Simulation summary

In5N4Sb (#82); GFN1-xTB (tight binding); elastic constant C44 16.39 GPa; Poisson's ratio (Hill average) 0.384; Vickers hardness (empirical estimate) 2.426 GPa; longitudinal speed of sound in a polycrystal 3.585 km/s; transverse speed of sound in a polycrystal 1.559 km/s; elastic Debye temperature 196.8 K
InAl2P2As (#119); GFN1-xTB (tight binding); elastic constant C44 37.71 GPa; Poisson's ratio (Hill average) 0.323; Vickers hardness (empirical estimate) 4.166 GPa; longitudinal speed of sound in a polycrystal 5.343 km/s; transverse speed of sound in a polycrystal 2.731 km/s; elastic Debye temperature 320.9 K
magnesium tin sulfide MgSn2S3 (#164); PET-MAD-S 1.6 (machine-learned potential); elastic constant C44 44.79 GPa; Poisson's ratio (Hill average) 0.272; longitudinal speed of sound in a polycrystal 4.892 km/s; transverse speed of sound in a polycrystal 2.736 km/s; elastic Debye temperature 321.7 K
Ga2AlN2Sb (P3m1); MACE-MPA-0 (machine-learned potential) (remark: doubtful: the cell is unstable against strain in DFT); elastic constant C44 8.94 GPa; Poisson's ratio (Hill average) 0.316
niobium arsenide NbAs (#109); DFT-PBEsol; elastic constant C44 94.83 GPa; Poisson's ratio (Hill average) 0.269; longitudinal speed of sound in a polycrystal 6.154 km/s; transverse speed of sound in a polycrystal 3.461 km/s; elastic Debye temperature 444.7 K [measured: Debye temperature = 450 K (Weyl semimetal phase, single crystal, calorimetric, thermal relaxation calorimetry)]
AgCuZn2 intermetallic (#119); PET-OMat-S (machine-learned potential); elastic constant C44 40.24 GPa; Poisson's ratio (Hill average) 0.392
NaBiSSe (R3m); PET-OMAD-S (machine-learned potential); elastic constant C44 25.97 GPa; Poisson's ratio (Hill average) 0.234; longitudinal speed of sound in a polycrystal 3.469 km/s; transverse speed of sound in a polycrystal 2.044 km/s; elastic Debye temperature 230.8 K
hafnium zirconium tin sulfide HfZrSn2S8 (#119); MACE-MPA-0 (machine-learned potential) (remark: doubtful: the cell is unstable against strain in DFT); elastic constant C44 27.41 GPa; Poisson's ratio (Hill average) 0.357; longitudinal speed of sound in a polycrystal 4.912 km/s; transverse speed of sound in a polycrystal 2.317 km/s; elastic Debye temperature 270.1 K
KSrHgBi (F-43m); DFT-PBEsol; elastic constant C44 19.63 GPa; Poisson's ratio (Hill average) 0.218; longitudinal speed of sound in a polycrystal 2.729 km/s; transverse speed of sound in a polycrystal 1.638 km/s; elastic Debye temperature 168.2 K
Ga5N2PAs2 (#160); PET-OMAD-S (machine-learned potential); elastic constant C44 39.71 GPa; Poisson's ratio (Hill average) 0.308; Vickers hardness (empirical estimate) 6.062 GPa; longitudinal speed of sound in a polycrystal 5.202 km/s; transverse speed of sound in a polycrystal 2.741 km/s; elastic Debye temperature 352.6 K
sodium silver telluride NaAgTe (#216); DFT-PBEsol; elastic constant C44 15.42 GPa; Poisson's ratio (Hill average) 0.338; longitudinal speed of sound in a polycrystal 3.182 km/s; transverse speed of sound in a polycrystal 1.573 km/s; elastic Debye temperature 177.2 K
Cd4Zn3S5Te2 (#160); PET-OMat-S+D3(BJ) (machine-learned potential); elastic constant C44 13.54 GPa; Poisson's ratio (Hill average) 0.361; longitudinal speed of sound in a polycrystal 3.888 km/s; transverse speed of sound in a polycrystal 1.815 km/s; elastic Debye temperature 208.1 K
LaAgW2O8 (I-4); PET-OMAD-S (machine-learned potential); elastic constant C44 16.36 GPa; highest zone-centre vibration of the computed cell 892.1 cm⁻¹; Poisson's ratio (Hill average) 0.402; longitudinal speed of sound in a polycrystal 3.758 km/s; transverse speed of sound in a polycrystal 1.521 km/s; elastic Debye temperature 212.8 K
potassium gold hydride KAuH2 (#166); PET-MAD-S 1.6 (machine-learned potential) (remark: doubtful: it relaxed to a cell whose proportions differ from the given one's by over 8%); elastic constant C44 6.45 GPa; Poisson's ratio (Hill average) 0.300; longitudinal speed of sound in a polycrystal 2.147 km/s; transverse speed of sound in a polycrystal 1.147 km/s; elastic Debye temperature 138.0 K
AgGaGeSe4 (#82); PET-OMat-S (machine-learned potential); elastic constant C44 23.93 GPa; Poisson's ratio (Hill average) 0.259; longitudinal speed of sound in a polycrystal 3.214 km/s; transverse speed of sound in a polycrystal 1.834 km/s; elastic Debye temperature 203.8 K
CaSc2Cu3 intermetallic (#123); PET-OMat-S (machine-learned potential); elastic constant C44 30.01 GPa; Poisson's ratio (Hill average) 0.297; longitudinal speed of sound in a polycrystal 4.735 km/s; transverse speed of sound in a polycrystal 2.545 km/s; elastic Debye temperature 318.3 K